How well do first-principles methods describe grossular (Ca3Al2Si3O12)?

Static dielectric constant
- calculated, PBE+D3: 9.13
- calculated, PBEsol: 9.18
- calculated, B3LYP: 9.16
- calculated, HSEsol: 8.47
- calculated, LDA: 8.78
- calculated, PBE: 9.66
- calculated, RPBE: 10.2
- calculated, r2SCAN: 8.6
- calculated, PBE0: 8.74
- calculated, r²SCANh: 8.4
- calculated, r²SCAN+D4: 8.5
- calculated, revPBE+D3: 9.01
- calculated, HSE06: 8.77
- calculated, r²SCAN+rVV10: 8.45
- lab: 8.53 (grossular, 298 K)

Transverse speed of sound
- calculated, LDA: 5.39 km/s
- calculated, r2SCAN: 5.49 km/s
- calculated, AM05: 5.29 km/s
- calculated, revPBE+D3: 5.34 km/s
- calculated, PBEsol: 5.3 km/s
- calculated, r²SCAN+D4: 5.52 km/s
- calculated, PBE: 5.26 km/s
- calculated, rev-vdW-DF2: 5.35 km/s
- calculated, revTPSS: 5.34 km/s
- calculated, MS2: 5.43 km/s
- calculated, BLYP: 5.26 km/s
- calculated, rVV10: 5.33 km/s
- calculated, RPBE: 5.18 km/s
- calculated, vdW-DF3-opt2: 5.36 km/s
- lab: 5.43 km/s (grossular (garnet))
- lab: 5.498 km/s (295 K, Voigt-Reuss-Hill average of measured elastic constants)
- lab: 5.453 km/s (grossular garnet, 300 K, isotropic average from elastic moduli)

Lattice constant a
- calculated, rVV10: 11.96 Å
- calculated, RPBE: 12.08 Å
- calculated, HSE06: 11.85 Å
- calculated, revPBE: 12.05 Å
- calculated, LAK: 11.88 Å
- calculated, r²SCAN+rVV10: 11.82 Å
- calculated, r²SCAN+D4: 11.82 Å
- calculated, r2SCAN: 11.84 Å
- calculated, PBE0: 11.85 Å
- calculated, LDA: 11.71 Å
- calculated, SCAN: 11.82 Å
- calculated, PBE: 11.96 Å
- calculated, r²SCAN0: 11.79 Å
- calculated, PBEsol: 11.84 Å
- lab: 11.851 Å (grossular, synthetic)

Poisson's ratio
- calculated, r2SCAN: 0.238
- calculated, rVV10: 0.24
- calculated, B3LYP: 0.235
- calculated, HSE06+D3: 0.237
- calculated, PBEsol: 0.242
- calculated, LDA: 0.246
- calculated, PBE: 0.238
- calculated, PBE0: 0.237
- calculated, r²SCAN+D3: 0.238
- calculated, HSE06: 0.237
- calculated, vdW-DF3-opt2: 0.24
- calculated, revTPSS: 0.24
- calculated, r²SCAN0: 0.237
- calculated, revPBE: 0.235
- lab: 0.24 (grossular)
- lab: 0.237 (grossular garnet, 300 K, isotropic average from elastic moduli)

Volume
- calculated, AM05: 10.43 Å³/atom
- calculated, r²SCAN+D3: 10.29 Å³/atom
- calculated, HSE06+D3: 10.14 Å³/atom
- calculated, PBEsol: 10.37 Å³/atom
- calculated, MS2: 10.36 Å³/atom
- calculated, revTPSS: 10.49 Å³/atom
- calculated, r2SCAN: 10.39 Å³/atom
- calculated, HSE06: 10.4 Å³/atom
- calculated, BLYP: 10.92 Å³/atom
- calculated, HSEsol: 10.17 Å³/atom
- calculated, PBE: 10.7 Å³/atom
- calculated, RPBE: 11.01 Å³/atom
- calculated, LDA: 10.04 Å³/atom
- calculated, PBE0: 10.39 Å³/atom
- lab: 10.41 Å³/atom (348 K, diffraction)
- lab: 10.40 Å³/atom (298 K, diffraction)

C11
- calculated, MS2: 320 GPa
- calculated, PBEsol: 307 GPa
- calculated, RPBE: 266 GPa
- calculated, r²SCANh: 333 GPa
- calculated, LDA: 333 GPa
- calculated, r²SCAN+rVV10: 333 GPa
- calculated, vdW-DF2: 284 GPa
- calculated, optB86b-vdW: 308 GPa
- calculated, revPBE: 271 GPa
- calculated, r2SCAN: 325 GPa
- calculated, PBE0: 319 GPa
- calculated, SCAN: 332 GPa
- calculated, HSE06: 318 GPa
- calculated, PBE: 287 GPa
- lab: 318.9 GPa (grossular garnet, single crystal, 300 K)
- lab: 322 GPa (295 K, Brillouin scattering)
- lab: 321.7 GPa (grossular, garnet, single crystal, 298 K, 99 mol% grossular)